When orthorhombic NiRu$_{3}$ [Cmc2$_{1}$, no. 36] is calculated with DFT (PBE), the cell length a is 8.488 Å, the cell parameter along the b axis is 5.329 Å, the cell parameter along the c axis is 4.651 Å, the ρ is 11.43 g/cm3, the average nearest-neighbor distance is 2.618 Å and the separation of the closest pair of atoms is 2.617 Å.

We ran HSE06@PBE on 2H-Si$_{0.5}$Ge$_{0.5}$(10-10) surface (10.1 Å slab, dangling bonds saturated with H) and found that its VBM depth below vacuum is 4.77 eV.

We ran DFT (PBEsol) on the (100) surface of CaN2 [I4/mmm] (5.3 Å film) and found that its WF is 2.59 eV.

We ran MEAM (force field) on tetragonal Pd$_{2}$Co$_{3}$ [I4/mmm, no. 139] (remark: without LO-TO splitting) and found that its highest optical phonon frequency at Γ is 316 cm-1.

We ran DFT (PBE) on rhombohedral PbInTe$_{2}$ [R-3m, no. 166] and found that its cell length a is 4.511 Å, its cell parameter along the c axis is 22.59 Å, its ρ is 7.221 g/cm3, its average nearest-neighbor distance is 3.190 Å and its separation of the closest pair of atoms is 3.166 Å.

When orthorhombic Ga$_{2}$NP [Pmn2$_{1}$, no. 31] is calculated with MACE-MPA-0+D3(BJ) (machine-learned potential), the volume is 15.3 A^3/atom.

We ran DFT-LDA on a 2D sheet of monoclinic SnTiSSe$_{3}$ [Pm, no. 6] (1-layer) (remark: doubtful: it includes the strain energy of another functional's geometry) and found that its formation enthalpy is -0.69 eV atom⁻¹.

We ran r2SCAN meta-GGA on a neutral vacant Li site (site 1 of 2) in hexagonal LiO (32-atom supercell) and found that its total magnetic moment per cell is 1 Bohr magnetons and its largest atomic spin magnetic moment is 0.067 Bohr magnetons.

When rhombohedral Sr$_{2}$N(11-20) surface [R-3m, no. 166] (film thickness 9.5 Å) is calculated with DFT (PBEsol), the WF is 2.27 eV.

When a neutral Mo interstitial in KAlMo2O8 [P-3m1] (36-atom cell) is calculated with vdW-DF-cx, the total magnetic moment per cell is 2 Bohr magnetons and the largest atomic spin magnetic moment is 1.820 Bohr magnetons.

When substitutional Sb on the Sn site (4-fold site) in monoclinic Sn$_{2}$Si$_{3}$C$_{2}$Ge$_{3}$ [Cm, no. 8] (substituted fraction x = 1/6) is calculated with DFT-LDA, the average DOS within approximately ±0.4 eV of the Fermi level is 0.214 states/eV per atom.

We ran AM05+U on a neutral Ti-on-Sr antisite in cubic SrTiO3 [Pm-3m] (40-atom cell) and found that its total magnetic moment per cell is 1.999 Bohr magnetons and its largest atomic spin magnetic moment is 1.770 Bohr magnetons.

We ran r2SCAN meta-GGA on neutral antisite Sn on the Se sublattice (site 3 of 4) in a sheet of Sn$_{2}$GeS$_{2}$Se$_{4}$ (27-atom supercell) and found that its computed largest spacing between adjacent energy levels near the Fermi level is 0.654 eV and its computed gap between the highest occupied and lowest unoccupied levels is 0.071 eV.

When the (100) surface of VWN2 [Imm2] (8.5 Å film) is calculated with r2SCAN meta-GGA (remark: doubtful: it includes the strain energy of another functional's geometry), the surface energy γ is 2.82 J/m2.

When a neutral C vacancy in BaPd2CTe [Pmm2] (30-atom cell) is calculated with DFT (PBEsol), the average DOS within approximately ±0.4 eV of the Fermi level is 0.440 states/eV per atom.

We ran DFT (PBEsol) on the (111) surface of Sr2FeH6 [Fm-3m] (4.3 Å film) (remark: doubtful) and found that its surface energy γ is 0.53 J/m2.

We ran revTPSS on InAlAsSb [R3m] and found that its average DOS within approximately ±0.4 eV of the Fermi level is 0.430 states/eV per atom.

We ran PBE+SOC on substitutional Ga on the Si site (site 2 of 6) in monoclinic Si$_{6}$C$_{5}$Ge [Cm, no. 8] (16.7% Ga doping) and found that its average DOS within approximately ±0.4 eV of the Fermi level is 0.089 states/eV per atom.

We ran DFT (PBE) on a neutral Hf self-interstitial in rhombohedral Al$_{2}$Hf$_{5}$C$_{3}$ [R-3m, no. 166] (30-atom supercell) and found that its average DOS within approximately ±0.4 eV of the Fermi level is 0.301 states/eV per atom.

When trigonal AlGaAsSb(11-20) surface [P3m1, no. 156] (film thickness 8.4 Å) is calculated with PET-OMAD-S (machine-learned potential), the surface energy γ is 0.49 J/m2.

When trigonal Zn$_{2}$MgSi$_{3}$N$_{6}$ [P31m, no. 157] is calculated with WC, the energy of mixing ΔE$_{mix}$ (reference states: ZnSiN$_{2}$ and MgSiN$_{2}$, both in space group P3m1) is -6.525 meV atom⁻¹.

We ran DFT (PBEsol) on rutile RhO$_{2}$(001) surface (film thickness 9.3 Å) (remark: doubtful: it includes the strain energy of another functional's geometry) and found that its surface energy γ is 2.17 J/m2.

When a neutral Cd-on-In antisite in CdInGaO4 [Imma] (28-atom cell, from the pure elements) is calculated with PET-OMat-S (machine-learned potential), the E$_{form}$ is 2.67 eV.

When orthorhombic In$_{3}$PAs$_{2}$(100) surface [Imm2, no. 44] (film thickness 8.5 Å) is calculated with DFT (PBEsol), the surface energy γ is 0.58 J/m2.

When rhombohedral Al$_{2}$GaIn$_{2}$Sb$_{5}$(11-20) surface [R3m, no. 160] (film thickness 9.0 Å) is calculated with DFT (PBE), the computed E$_{gap}$ is 0.79 eV.

When a neutral vacant Zn site (site 1 of 4) in monoclinic Zn$_{4}$CdMgO$_{6}$ [Cm, no. 8] (pure-element reservoirs, 36-atom supercell) is calculated with r2SCAN meta-GGA (remark: doubtful: it includes the strain energy of another functional's geometry), the E$_{form}$ is 5.89 eV.

We ran HSE06@PBE on CuPt-type In$_{0.5}$Al$_{0.5}$P(11-20) surface (film thickness 8.1 Å) and found that its computed E$_{g}$ (direct) is 2.427 eV. Experiment gives In0.5Al0.5P (zincblende random alloy, F-43m) a smallest direct gap of 2.6 eV (film, low-temperature optical absorption).

When substitutional Zn on the In site (4-fold site) in tetragonal InTe [I4/mcm, no. 140] (6.25% Zn doping) is calculated with DFT (PBEsol), the cell length a is 8.198 Å, the cell parameter along the c axis is 7.052 Å, the mean dopant-site bond length (CN = 4) is 2.705 Å and the volumetric strain based on volume per atom is -2.541 %.

When θ-CuAl$_{2}$(101) surface (film thickness 7.5 Å) is calculated with r2SCAN meta-GGA, the average DOS within approximately ±0.2 eV of the Fermi level is 0.345 states/eV per atom.

We ran PET-OMAD-S (machine-learned potential) on triclinic Te$_{2}$Se [P1, no. 1] and found that its volume is 28.5 A^3/atom.

We ran DFT (PBE) on substitutional Hg on the Li site (site 1 of 2) in trigonal MgBaLi$_{2}$AsPO$_{8}$ [P3, no. 143] (16.7% Hg doping) and found that its total magnetic moment per cell is 0.996 Bohr magnetons and its largest atomic spin magnetic moment is 0.181 Bohr magnetons.

We ran MACE-MPA-0 (machine-learned potential) on neutral N at an interstitial site in face-centered cubic Ir (pure-element reservoirs, 27-atom supercell) and found that its E$_{form}$ is 3.21 eV.